## monoclinic ScZr<sub>5</sub>ZnSb (space group C2, No. 5)
r²SCAN+rVV10 results
volume: 22 Å³/atom

## YScC (space group F-43m)
r2SCAN results
volume: 21 Å³/atom

## rhombohedral Ti<sub>5</sub>C<sub>4</sub>N (space group R-3m, No. 166)
r2SCAN results
volume: 10 Å³/atom

## Ag2HgSnSe4 (space group Pmn21)
r²SCAN+rVV10 results
volume: 28 Å³/atom
experiment: volume = 27.13 Å³/atom (diffraction)

## Cd20PdSe21 (space group C2/m)
HSE06 results
volume: 23 Å³/atom

## orthorhombic Y<sub>3</sub>Zn<sub>4</sub>Si<sub>4</sub> (space group Immm, No. 71)
r2SCAN results
volume: 18 Å³/atom

## trigonal BaZr<sub>2</sub>Si<sub>8</sub>N<sub>14</sub> (space group P3m1, No. 156)
r2SCAN results
volume: 12 Å³/atom

## Sr2CdTeO6 (space group P21/c)
r²SCAN+rVV10 results
volume: 14 Å³/atom

## hexagonal PbZr<sub>3</sub>O<sub>2</sub> (space group P6<sub>3</sub>/mmc, No. 194)
r2SCAN results
volume: 16 Å³/atom

## tetragonal Ti<sub>2</sub>WRu<sub>5</sub>B<sub>2</sub> (space group P4/mbm, No. 127)
r2SCAN results
volume: 13 Å³/atom

## orthorhombic Ba<sub>5</sub>Sb<sub>2</sub>O<sub>2</sub> (space group Pbam, No. 55)
r2SCAN results
volume: 33 Å³/atom

## trigonal Ti<sub>2</sub>Pt<sub>3</sub>AlGe<sub>3</sub> (space group P3m1, No. 156)
r2SCAN results
volume: 17 Å³/atom

## CuBe4AlO6 (space group P63/mmc)
r²SCAN+U results
volume: 8 Å³/atom

## rhombohedral BiGaO<sub>3</sub> (space group R3c, No. 161)
r2SCAN results
volume: 12 Å³/atom

## triclinic PbSc<sub>23</sub>Se<sub>24</sub>S<sub>24</sub> (space group P1, No. 1)
r2SCAN results
volume: 22 Å³/atom

## cubic CaPd<sub>3</sub>Se<sub>4</sub> (space group Pm-3n, No. 223)
r2SCAN results
volume: 21 Å³/atom